Computed values

Q: What does DFT-PBEsol give for Al3Co (space group Imm2)?
A: The DOS near E_F (about ±0.2 eV) is 0.344 states/eV per atom and the mean Fermi velocity ⟨v_F⟩ is 4.542 10⁵ m/s.

In experiments on ZnMgO2 (alloy, P63mc), the band gap is 4.5 eV (film).
Q: What does HSE06@PBE give for ZnMgO₂ (space group C2/m, #12) (-3.6% strain applied along the [100] axis)?
A: The computed E_g^dir is 4.454 eV.

Task: estimate the DFT-PBEsol result for TaSiC₂ (space group P6₃mc, #186).
Answer: V/N 12.2 Å³ per atom

In the lab, unstrained AlP (F-43m) shows an electronic permittivity of 7.54. In the lab, unstrained AlP (zincblende, F-43m) shows a refractive index of 3 (298 K).
Task: estimate the PBE+D3 result for aluminum phosphide (space group F-43m, #216) (lattice parameters set to AlAs values).
Answer: direction-averaged optical dielectric constant 8.426, directionally averaged long-wavelength refractive index 2.903 and birefringence Δn (n_e − n_o) 0.000

Task: estimate the WC result for ReMgSr₂O₆ (space group Fm-3m, #225) (external pressure of 20 GPa).
Answer: magnetic moment per atom 0.00 Bohr magnetons per atom

Experiment gives SnAgLi2 (F-43m) a volume of 17.58 Å³/atom (diffraction).
Task: estimate the DFT-PBEsol result for SnAgLi₂ (space group F-43m, #216).
Answer: V/N 17.1 Å³ per atom

Task: estimate the DFT (LDA) result for NbMnSi₂ (space group P2₁, #4).
Answer: DOS near E_F (about ±0.2 eV) 0.768 states/eV per atom, electron spin polarization in an energy window around E_F -8.24 % and maximum local spin moment 0.650 μ_B

Q: What does HSE06@PBE give for Al₅GaSb₃As₃ (space group Pm, #6) (+0.5% strain applied along the [001] axis)?
A: The computed band gap is 1.18 eV.

Q: What does DFT-PBE give for HgZnSTe (space group P3m1, #156)?
A: The wavenumber of the lowest-lying optical phonon at the Brillouin zone centre (negative if imaginary) is 31.37 cm^-1.

Task: estimate the HSE06@PBE result for Al₄Te₂SeS (space group P3m1, #156) (-2% strain applied along the [1-100] axis).
Answer: computed band gap 1.24 eV

Q: What does optB88-vdW give for Pt₂SnSe₆ (space group P-3m1, #164) (+1% (0001) biaxial strain)?
A: The DOS near E_F (about ±0.2 eV) is 0.117 states/eV per atom.

Task: estimate the GLLB-SC result for Zn₃S₂Se (space group P3m1, #156) (+4.5% (0001) biaxial strain).
Answer: directionally averaged hole effective mass (harmonic mean) 0.426 m₀

In the lab, GaTe (C2/m) shows a bulk modulus of 30 GPa (lattice constants under pressure).
Q: What does DFT (LDA) give for hexagonal gallium telluride (space group P6₃/mmc, #194)?
A: The bulk modulus B_0 is 33 GPa.

Q: What does DFT-PBE give for TaHfSi₄ (space group F222, #22) (remark: doubtful: it includes the strain energy of another functional's geometry)?
A: The ΔH_f is -0.47 eV per atom.

Q: What does GFN1-xTB (tight binding) give for SiSn (space group P63mc) (+1% biaxial strain in the (0001) plane, other dimensions held)?
A: The strain energy is 2.400 meV per atom and the mean biaxial stress (tension positive) is 1.366 GPa.

Task: estimate the DFT (r2SCAN) result for V4CN3 (space group P3m1) (-0.75% uniaxial strain along [11-20]).
Answer: mean transverse strain ε_trans 0.267 %